Simulation summary

LiBiOSe in P4/nmm, -2.25% biaxial strain in the (001) plane
functional: HSE06
calculated band gap: 2.2 eV

Zr₂SSe₂Te in Pm, +2.4% uniaxial strain along [001]
functional: HSE06+D3(BJ)
calculated band gap: 0.1 eV

HfSi₄C₅ in P3m1
functional: HSE06
calculated band gap: 1.8 eV

HgBe₃S₃Se in R3m, +2% uniaxial strain along [11-20]
functional: AM05
calculated band gap: 1.3 eV

Ca-Au-Bi compound Ca₂AuBi in Fm3̄m, -0.75% biaxial strain in the (001) plane
functional: revTPSS
calculated band gap: 0.0 eV

La₂Pd₃Ge (lanthanum palladium germanide) in R3̄m
functional: vdW-DF-cx
calculated band gap: 0.0 eV

tetragonal SrC2 in I4/mmm, +2.4% biaxial strain in the (110) plane, other dimensions held
functional: PBEsol0
calculated band gap: 3.7 eV

CaMg3Se4 in Cm, -3.6% uniaxial strain along [010], other dimensions held
functional: r²SCAN
calculated band gap: 3.2 eV

MgHgS₂ (magnesium mercury sulfide) in P4̄m2
functional: HSE06
calculated band gap: 2.1 eV

Mg₃CdSSeTe₂ in Cm, at 4 GPa
functional: LDA
calculated band gap: 1.5 eV

LuBS₃ in C2/m, on the lattice of LaBS3
functional: B3LYP+SOC
calculated band gap: 3.3 eV

PbCdSe₂ (lead cadmium selenide) in R3̄m
functional: r²SCAN
calculated band gap: 0.7 eV

Cd₄MgS₅ (cadmium magnesium sulfide) in R3m
functional: WC
calculated band gap: 1.4 eV

K₂PbSTe in P2₁/m
functional: LDA
calculated band gap: 1.1 eV

GeSnO4 in Cmmm
functional: r2SCAN+rVV10
calculated band gap: 1.8 eV

nickel gallium sulfide in C2/m
functional: r2SCAN+rVV10
calculated band gap: 1.1 eV
measured: NiGa2S4 (P-3m1): band gap 1.6 eV (0 K, indirect absorption edge against temperature)

Zn₂GeSiSbP₃ in P1
functional: HSE06
calculated band gap: 1.5 eV

InGa₃As₂Sb₂ in Amm2, at 4 GPa
functional: B3LYP+SOC
remark: doubtful: the run may have ended in a false, metastable or unconverged electronic or spin state
calculated band gap: 0.5 eV

V4GeSiN2 in P-6m2
functional: HSE06
calculated band gap: 0.0 eV

Hg2Zn2S3Te in P3m1
functional: HSE06
calculated band gap: 0.0 eV

B₅N₂Sb₂As in Cm
functional: r2SCAN+SOC
calculated band gap: 0.0 eV

tantalum disilicide in Fddd
functional: HISS
calculated band gap: 0.0 eV
measured: TaSi2 (P6422): band gap 0 eV (a metal, no gap)

In₂AlP₃ (indium aluminum phosphide) in C222₁
functional: HSE06
calculated band gap: 2.2 eV

ilmenite-type zinc metatitanate in R3̄, +1.2% biaxial strain in the (0001) plane
functional: HISS
calculated band gap: 5.5 eV
measured: unstrained ZnTiO3 (R-3): band gap 3.1 eV